Computed values

LuAuSi in P6̄m2 / r²SCAN / cell length a: 4.282 Å / lattice constant c: 7.177 Å; vs observed: a = 4.267 Å (single crystal, single-crystal diffractometry)
MgCdZnTe₃ in Imm2, point defect P(Te) (next to 2 Mg and 2 Zn), on 1 of 15 sublattice sites / r²SCAN / cell length a: 4.471 Å / unit cell dimension b: 4.457 Å / lattice constant c: 19.10 Å / average distance from the impurity site to the 4 nearest atoms: 2.413 Å / relative change in volume per atom: -2.265 %